Calculated properties

HSE06@PBE predicts that a sheet of alpha-MgCl2 (R-3m) (1 layer) has an electron affinity of 1.78 eV.
GGA-PBEsol gives ordered Ge0.5Si0.5O2(100) surface (P-42_1m, no. 113) (4.3 Å thick film) a surface energy of 1.08 J/m².
GGA-PBEsol gives the (11-20) surface of Hg4ZnSeTe4 (R3m) (4.5 Å film) a theoretical smallest direct gap of 1.389 eV.
GGA-PBE gives InSc3N4 (Pmm2) a lattice constant a of 3.749 Å, a lattice constant b of 4.583 Å, a lattice constant c of 6.509 Å, a density of 4.540 g/cm³, a mean distance to the nearest neighbour of 2.151 Å and a mean distance from In to its 5 nearest neighbours of 2.245 Å.
As measured, NaGdO2 (I41/amd) has a = 4.661, c = 10.519 Å (diffraction). GGA-PBE gives NaGdO2 (I4_1/amd, no. 141) a lattice constant a of 4.680 Å and a lattice constant c of 10.62 Å.
rev-vdW-DF2 predicts that TaNbCN (Pmm2) (remark: doubtful: it includes the strain energy of another functional's geometry) has a formation energy of -0.92 eV per atom.
r2SCAN meta-GGA predicts that a copper-on-lithium substitution in LiFeP (P4/nmm, no. 129) (x_Cu = 12.5%) has a density of states within about 0.4 eV of the Fermi level of 0.553 states/eV per atom.
Experiment gives GeBi2Te4 (R-3m) a volume of 29.61 Å³/atom (diffraction). rev-vdW-DF2 gives GeBi2Te4 (R-3m, no. 166) a volume of 32.5 Å³ per atom.
SevenNet-l3i5 (machine-learned potential) predicts that a neutral O interstitial in Hf2ZrTiO8 (P-42m) (24-atom cell, from the pure elements) has a formation energy of 2.30 eV.
MS2 predicts that a two-dimensional structure of Ge2CrMoTe6 has a net magnetic moment of 0.60 μB per atom.
vdW-DF-C09 gives a two-dimensional structure of MgSn3O4 (I4mm, no. 107) (1 ML) (remark: doubtful) an electron affinity of 2.34 eV.
GGA-PBE gives a two-dimensional structure of ordered Ta0.5Nb0.5SSe (C2/m, no. 12) (2-layer slab) a work function of 5.00 eV.